Formula & Symmetry & System & Functional & Remark & Result & experimental value \\
\hline
GeTiO$_3$ & No. 99 & - & DFT (PBE) & - & enthalpy of formation -2.18 eV/atom & - \\
Zr$_2$YKO$_6$ & No. 123 & - & DFT (PBEsol) & doubtful & orientationally averaged effective hole mass (harmonic average) 1.299 m0 & - \\
Re1 S2 Te2 V1 & P-6m2 & +1.5% (0001) biaxial strain & PBE+D3(BJ) & - & volume 19.1 Å³ per atom & - \\
3C-silicon carbide & No. 216 & uniaxial strain ε = -3% along [110] & SevenNet-l3i5 (machine-learned potential) & - & strain energy E$_s$ 9.695 meV per atom; tension-positive uniaxial stress -9.819 GPa & - \\
ordered Sn$_{0.25}$Ge$_{0.75}$S$_{0.25}$Se$_{0.75}$ & No. 6 & uniaxial strain ε = +3% along [001] & HSE06@PBE & - & calculated min. direct gap 1.330 eV & - \\
cerium(IV) oxide (CeO$_2$) & No. 141 & - & DFT (r2SCAN) & - & calculated bandgap 2.00 eV & CeO2 (fluorite, Fm-3m): band gap = 3.2 eV (single crystal, UV-visible absorption) \\
zircon-type scandium orthophosphate & No. 141 & uniaxial strain ε = -1.5% along [110] & DFT (PBEsol) & - & wavenumber of the lowest-lying optical phonon at the Brillouin zone centre (negative if imaginary) 117.1 cm^-1; average ε$_∞$ 3.848; static refractive index n(0) averaged over directions 1.962 & - \\
ordered Ta$_{0.5}$Nb$_{0.5}$C & No. 174 & biaxially strained by +1.2% in the (0001) plane & DFT (PBEsol) & - & volume 12.1 Å³ per atom & - \\
SnSi4CGe4 & R3m & - & DFT (r2SCAN) & - & density of states within about 0.2 eV of the Fermi energy 0.087 states/eV per atom & - \\
lutetium tantalate (LuTaO$_4$) & No. 115 & - & DFT (PBEsol) & - & orientationally averaged effective hole mass (harmonic average) 1.311 m0 & - \\
Li$_8$S$_3$O & No. 221 & - & revPBE & - & orientationally averaged effective hole mass (harmonic average) 0.811 m0 & - \\
B1 rubidium fluoride & - & - & HSE06@PBE & - & calculated min. direct gap 7.604 eV & band gap = 10.3 eV (rock salt, mostly low-temperature values) \\
Cs2MoNaF6 & Fm-3m & -1.2% biaxial strain in the (111) plane & HSE06@PBE & - & total magnetic moment per atom 0.30 Bohr magnetons per atom & - \\
ordered Sn$_{0.75}$Si$_{0.25}$O$_2$ & No. 65 & uniaxial strain ε = +2% along [001] & DFT (PBE) & - & orientationally averaged effective hole mass (harmonic average) 1.601 m0; strain energy E$_s$ 4.359 meV per atom; tension-positive uniaxial stress 6.194 GPa & - \\
ZrSn$_4$Se$_{10}$ & No. 164 & - & optB88-vdW & - & volume 27.2 Å³ per atom & - \\
inverse Heusler AlCoMn$_2$ & No. 216 & +2.4% biaxial strain parallel to (001), zero out-of-plane strain & DFT (PBEsol) & doubtful & calculated bandgap 0.00 eV & - \\
B$_6$N$_5$P & No. 187 & - & rev-vdW-DF2 & - & orientationally averaged effective hole mass (harmonic average) 0.089 m0 & - \\
Mn$_3$LiKO$_6$ & No. 5 & - & PBE+U & doubtful: the run may have ended in a false, metastable or unconverged electronic or spin state & orientationally averaged effective hole mass (harmonic average) 2.340 m0; max. atomic spin moment m$_s$ 3.842 Bohr magnetons & - \\
HfSeS & P-3m1 & +1.5% biaxial strain in the (0001) plane & r2SCAN+rVV10 & - & volume 24.3 Å³ per atom & - \\
ordered Al$_{0.5}$In$_{0.5}$N & No. 166 & uniaxial strain ε = +1.5% along [0001] & SCAN & - & strain energy E$_s$ 2.915 meV per atom; tension-positive uniaxial stress 6.840 GPa & - \\
Ge$_7$C & No. 38 & - & PET-MAD-S 1.6 (machine-learned potential) & - & incompressibility 71 GPa & - \\
Ge$_2$SiN$_4$ & No. 9 & under 16 GPa & PBE+D3(BJ) & doubtful & orientationally averaged effective hole mass (harmonic average) 1.287 m0 & - \\
caesium hexafluorosilicate (Cs$_2$SiF$_6$) & No. 225 & at the lattice parameters of Rb$_2$SiF$_6$ & DFT (PBE) & doubtful & wavenumber of the lowest-lying optical phonon at the Brillouin zone centre (negative if imaginary) 78.71 cm^-1 & - \\
BaSrCrBiSe6 & F-43m & - & DFT (PBE) & - & volume 29.2 Å³ per atom & - \\
Cu3Te2 & P4mm & - & rSCAN & - & density of states within about 0.2 eV of the Fermi energy 0.398 states/eV per atom & - \\
boron nitride (BN) & No. 42 & uniaxial strain ε = -3% along [001] & rev-vdW-DF2 & - & longest N–neighbour distance in the first coordination sphere 1.441 Å; average transverse strain 0.038 % & - \\
Au$_2$La & No. 191 & - & CHGNet 0.3.0 (machine-learned potential) & without LO-TO splitting & maximum zone-center phonon frequency (no LO-TO splitting) 82 cm^-1 & - \\
Nb2NiCo3 & P63/mmc & - & PET-OMat-S (machine-learned potential) & - & volume 12.8 Å³ per atom & - \\
AuBiS2 & P3m1 & - & PET-OMat-S (machine-learned potential) & - & wavenumber of the lowest-lying optical phonon at the Brillouin zone centre (negative if imaginary) 21.50 cm^-1 & - \\
Fe$_2$Mn & No. 12 & - & DFT (PBE) & - & density of states within about 0.4 eV of the Fermi energy 1.117 states/eV per atom; max. atomic spin moment m$_s$ 1.595 Bohr magnetons & - \\
alpha-magnesium dichloride & No. 166 & under 2 GPa & MACE-MPA-0+D3(BJ) (machine-learned potential) & without LO-TO splitting & maximum zone-center phonon frequency (no LO-TO splitting) 332 cm^-1 & - \\
AlScLa$_2$O$_6$ & No. 148 & - & DFT (PBEsol) & - & unit-cell edge length a 5.556 Å; c lattice constant 13.36 Å; density 6.218 g/cm³; mean NN distance 2.024 Å & - \\